ordered FePd2Ge0.5Si0.5 [P4/mmm, no. 123]
functional: DFT-LDA
remark: not the ground state
average DOS within approximately ±0.2 eV of the Fermi level: 1.048 states/eV per atom
spin polarization near E_F: -67.26 %
highest spin moment of any atom: 2.516 μ_B

Ruddlesden-Popper Ba2SnO4 [I4/mmm], +1.5% biaxial strain in the (110) plane
functional: PBE0@PBE
calculated minimum direct band gap: 5.247 eV

NaAu2 [Fd-3m, no. 227], -0.5% biaxial strain in the (001) plane
functional: r2SCAN meta-GGA
N(E_F): 0.224 states/eV per atom
elastic strain energy: 0.304 meV/atom
⟨σ_∥⟩ (tension positive): -0.493 GPa

Sr2ScNbO6 [P4/mmm, no. 123]
functional: SevenNet-0 (machine-learned potential)
lowest zone-center optical phonon frequency (negative if imaginary): -145.7 cm⁻¹

GaAl2P3 [P3m1, no. 156]
functional: DFT (PBE)
hole conductivity effective mass (directional harmonic mean): 0.284 m0

NaCl-type CdTe
functional: PET-OMat-S (machine-learned potential)
remark: without LO-TO splitting
highest Γ-point phonon frequency: 65 cm⁻¹
experimental value: CdTe (F-43m): highest zone-centre phonon = 141 cm⁻¹ (Raman scattering)

ordered Hf0.25Ti0.75O2 [Cmmm, no. 65], -0.5% biaxial strain in the (001) plane
functional: DFT (PBE)
calculated minimum direct band gap: 2.149 eV

W2MoSi6 [C2/m]
functional: MACE-MPA-0 (machine-learned potential)
volume per atom: 13.5 Å3/atom

VMo2Si6 [Fmmm, no. 69], +3% biaxial strain in the (100) plane, other dimensions held
functional: DFT (PBE)
nearest-neighbor distance averaged over all atoms: 2.622 angstrom
shortest center-to-vertex distance in the V coordination polyhedron: 2.624 angstrom
maximum distance from V to its first-shell neighbors: 2.714 angstrom

ordered RbCl0.5Br0.5 [P4/mmm, no. 123], +3% biaxial strain in the (001) plane
functional: DFT (PBEsol)
volume per atom: 33.4 Å3/atom

ordered Ga0.75Al0.25N [P-43m, no. 215], -1% biaxial strain in the (001) plane
functional: DFT (PBEsol)
remark: without LO-TO splitting
highest Γ-point phonon frequency: 701 cm⁻¹

Ba2YNbO6 [Fm-3m], +1.5% biaxial strain in the (110) plane, other dimensions held
functional: DFT (PBE)
remark: without LO-TO splitting
highest Γ-point phonon frequency: 744 cm⁻¹
experimental value: unstrained Ba2YNbO6 (Fm-3m): highest zone-centre phonon = 806 cm⁻¹ (powder, Raman)

ZnSnSi2O7 [C2]
functional: mBJ
electron effective mass m*: 0.49 m0

Cs2PbSnBr6 [Fm-3m, no. 225], -0.8% uniaxial strain along [001]
functional: MACE-MPA-0+D3(BJ) (machine-learned potential)
elastic strain energy: 0.369 meV/atom
applied uniaxial stress (σ > 0 for tension): -0.369 GPa

ScGaO3 [R3c]
functional: vdW-DF-C09
volume per atom: 10.7 Å3/atom

Hf2CN [P4/mmm], +1% biaxial strain in the (100) plane
functional: PET-MAD-S 1.6 (machine-learned potential)
volume per atom: 12.2 Å3/atom

MgCd2S2Se [P3m1, no. 156]
functional: DFT (PBEsol)
volume per atom: 25.2 Å3/atom

MnAu [Pm-3m, no. 221], +1% uniaxial strain along [001], other dimensions held
functional: DFT (PBE)
average DOS within approximately ±0.4 eV of the Fermi level: 0.583 states/eV per atom
highest spin moment of any atom: 3.946 μ_B
elastic strain energy: 0.641 meV/atom
applied uniaxial stress (σ > 0 for tension): 1.170 GPa
experimental value: unstrained MnAu (body-centred tetragonal, c/a < 1, P4/mmm): ordered moment = 4.2 μB (for Mn)

Ge3TiO8 [P2/m], on the lattice of Ge3SiO8
functional: DFT (PBEsol)
calculated band-gap energy: 1.52 eV

Mn3Co20C6 [Fm-3m, no. 225]
functional: DFT (PBE)
volume per atom: 9.5 Å3/atom

Mn2Pt3Ni3 [P4mm, no. 99]
functional: MACE-MPA-0 (machine-learned potential)
enthalpy of formation: -0.25 eV/atom

TiHf2NbO8 [Cmm2, no. 35], +1.5% shear strain between [001] and [100]
functional: vdW-DF2
highest spin moment of any atom: 0.440 μ_B

Cd2BiNTe6 [P31m]
functional: MACE-MPA-0 (machine-learned potential)
elastic stiffness constant C11: -2.52 GPa
elastic stiffness constant C12: 12.35 GPa
elastic stiffness constant C13: 2.19 GPa
elastic stiffness constant C33: 5.81 GPa
elastic stiffness constant C44: -95.88 GPa

LuGaAl2O6 [Cm, no. 8]
functional: MACE-MPA-0 (machine-learned potential)
lowest zone-center optical phonon frequency (negative if imaginary): 70.72 cm⁻¹

Co7Cu3 [Amm2, no. 38], +2% uniaxial strain along [010]
functional: PET-OMat-S (machine-learned potential)
elastic strain energy: 2.777 meV/atom
applied uniaxial stress (σ > 0 for tension): 3.828 GPa

CdAl [Pm-3m]
functional: rSCAN
remark: doubtful
mean magnitude of the group velocity on the Fermi surface: 16.09 10⁵ m/s

WO3 [Pm-3m, no. 221], -2% biaxial strain in the (110) plane
functional: HSE06@PBE
calculated band-gap energy: 2.10 eV
experimental value: unstrained WO3 (P21/c): band gap = 2.8 eV (approximate)

LuBiAl2O6 [P4/mmm, no. 123], at 5 GPa
functional: DFT (PBE)
lowest zone-center optical phonon frequency (negative if imaginary): -252.2 cm⁻¹

Pd2Ge [P6_3/mmc, no. 194], at 15 GPa
functional: SCAN
average DOS within approximately ±0.2 eV of the Fermi level: 0.415 states/eV per atom

RhAl [P-6m2]
functional: r2SCAN+rVV10
enthalpy of formation: -0.81 eV/atom
experimental value: RhAl (Pm-3m): formation enthalpy = -212.7 kJ/mol, or -1.102 eV/atom (powder, direct synthesis calorimetry)

YAl4N5 [C2/m]
functional: MACE-MPA-0 (machine-learned potential)
isotropic shear modulus μ (Hill approximation): 101.0 GPa
modulus of elasticity (Hill average): 249.6 GPa
VRH Poisson's ratio: 0.236
longitudinal wave speed c_L in a polycrystal: 8.232 km s⁻¹
speed of sound (shear waves, polycrystal): 4.837 km s⁻¹
Debye characteristic temperature from elastic data: 734.4 K

GaVCSn [P3m1, no. 156]
functional: DFT-LDA
remark: doubtful: it includes the strain energy of another functional's geometry
enthalpy of formation: 0.56 eV/atom